Al₃B₂GaP₆ (space group Cm, no. 8) by PET-MAD-S 1.6 (machine-learned potential) => Voigt–Reuss–Hill shear modulus 67.75 GPa, isotropic Young's modulus in the Voigt–Reuss–Hill (VRH) scheme 165.1 GPa, Poisson's ratio (Voigt–Reuss–Hill average) 0.218, calculated Vickers hardness (empirical relation) 10.23 GPa, isotropic aggregate V_P 8.103 km s⁻¹, polycrystalline transverse sound velocity 4.864 km s⁻¹
F₇Na₂Ni₂Rb (space group I4/mmm, no. 139) by PBE+U => largest local spin magnetic moment μ_spin 1.820 Bohr magnetons
monoclinic GaAlO3 (space group C2/m), +1.6% uniaxial strain along [100] by HSEsol => calculated smallest direct gap 5.286 eV [measured: GaAlO3 (alloy, R-3c): band gap = 6.45 eV (film, XPS energy-loss onset)]
OPb, two-dimensional structure, +0.5% in-plane biaxial strain by GLLB-SC => directionally averaged hole effective mass (harmonic mean) 1.881 m₀
MoTe₄W (space group P-6m2, no. 187), +3% equibiaxial strain in (0001) by PBE+SOC => calculated energy gap 0.4 eV
In2AlGaN4 (space group Cm) by PET-OMat-S (machine-learned potential) => mean atomic volume 13 Å^3/atom
InLiSb₂Sr₂ (space group Pmn2₁, no. 31) by DFT-PBE (remark: doubtful) => density of states within about 0.4 eV of the Fermi energy 0.306 states/eV per atom
Ba₂O₆SrTe (space group R-3, no. 148) by DFT-PBEsol => lattice parameter a 6.103 Å, c lattice constant 14.62 Å, D_calc 6.191 g/cm3, average nearest-neighbour interatomic distance 2.144 Å